We ran PBEsol on VZr (Pm$\bar{3}$m) and found that its lattice constant a is 3.309 Å.

When Sn$_{4}$S$_{5}$Se$_{3}$ (Cm) is calculated with PBEsol, the lattice constant a is 12.75 Å, the lattice constant b is 7.540 Å and the lattice constant c is 7.367 Å.

Measurements on SnSe2 (P-3m1) find a = 3.811 Å (CdI2 type (C6)). When 1T-SnSe$_{2}$ (P$\bar{3}$m1) is calculated with PBE+D3(BJ), the lattice constant a is 3.842 Å and the lattice constant c is 6.005 Å.

In the lab, unstrained WS2 (2H, P63/mmc) shows a = 3.16 Å. When 2H-WS$_{2}$ (ε$_{biaxial}$ = +3%, strain plane (0001)) is calculated with PBE+D3(BJ), the lattice constant a is 3.248 Å and the lattice constant c is 12.02 Å.

When TiRuGe (P4/nmm) is calculated with PBEsol, the lattice constant a is 3.945 Å and the lattice constant c is 6.061 Å.

In the lab, CsGaS2 (C2/c) shows a = 10.572, b = 10.571, c = 16.085 Å (monoclinic TlGaSe2 type, layered, single crystal, 293 K, single-crystal XRD, on the paper's own axes). We ran PBE on CsGaS2-mC16 (C2/c) and found that its lattice constant a is 7.732 Å, its lattice constant b is 12.39 Å, its lattice constant c is 6.007 Å, its density is 3.342 g/cm³, its mean distance to the nearest neighbour is 2.675 Å and its β of the conventional cell is 112.9 °.

In experiments on HfS2 (P-3m1), a = 3.622, c = 5.88 Å (C6) and the density is 6.03 g/cm³ (hexagonal, theoretical density). We ran PBE+D3(BJ) on 1T-HfS$_{2}$ (P$\bar{3}$m1) and found that its lattice constant a is 3.606 Å, its lattice constant c is 5.768 Å, its density is 6.203 g/cm³, its mean distance to the nearest neighbour is 2.541 Å and its mean spacing of the layers is 5.768 Å.

We ran PBEsol on substitutional phosphorus on the arsenic site (P$_{\mathrm{As}}$) in SrInAl$_{2}$As (P3m1) (1/6 substitution) and found that its lattice constant a is 4.372 Å, its lattice constant c is 7.547 Å, its mean distance from the doped site to its 4 nearest neighbours is 2.570 Å and its change in volume per atom is -0.792 %.

When TiNbC2 (R-3m) is calculated with PBE, the lattice constant a is 3.124 Å and the lattice constant c is 15.26 Å.

We ran PBEsol on substitutional gold on the cobalt site (Au$_{\mathrm{Co}}$) (site 1 of 2) in Co$_{2}$NiAgAl$_{4}$ (Pmmm) (12.5% Au-doped) and found that its lattice constant a is 2.949 Å, its lattice constant b is 5.815 Å, its lattice constant c is 5.987 Å, its mean distance from the doped site to its 8 nearest neighbours is 2.550 Å and its change in volume per atom is 2.483 %.

When In$_{4}$As$_{3}$P (P$\bar{4}$3m) is calculated with PBE, the lattice constant a is 6.117 Å.

We ran PBEsol on SiO2 (C2) and found that its lattice constant a is 6.858 Å, its lattice constant b is 7.670 Å and its lattice constant c is 6.772 Å.

When Co substituting for Fe in FeNiB2 (Amm2) (25% Co) is calculated with PBEsol, the lattice constant a is 2.995 Å, the lattice constant b is 2.851 Å, the lattice constant c is 7.259 Å, the mean distance from the doped site to its 7 nearest neighbours is 2.114 Å and the change in volume per atom is -0.186 %.

When In substituting for Al in GaAlP2 (R3m) (1 in 7) is calculated with PBEsol, the lattice constant a is 3.857 Å, the lattice constant c is 19.42 Å, the mean distance from the doped site to its 4 nearest neighbours is 2.544 Å and the change in volume per atom is 1.430 %.

We ran r2SCAN on substitutional gallium on the germanium site (Ga$_{\mathrm{Ge}}$) in WMoGeSi$_{3}$ (Cm) (25% Ga-doped) and found that its lattice constant a is 8.559 Å, its lattice constant b is 3.233 Å, its lattice constant c is 6.467 Å, its mean distance from the doped site to its 10 nearest neighbours is 2.656 Å and its change in volume per atom is 0.005 %.

Experiment gives RuB2 (Pmmn) a = 4.645, b = 2.865, c = 4.046 Å (orthorhombic layered, puckered boron honeycomb, powder x-ray diffraction, on the paper's own axes) and a density of 7.567 g/cm³ (X-ray). We ran PBEsol on RuB$_{2}$ (Pmmn) and found that its lattice constant a is 2.850 Å, its lattice constant b is 4.625 Å, its lattice constant c is 4.024 Å, its density is 7.683 g/cm³, its mean distance to the nearest neighbour is 1.928 Å and its shortest distance between two atoms is 1.814 Å.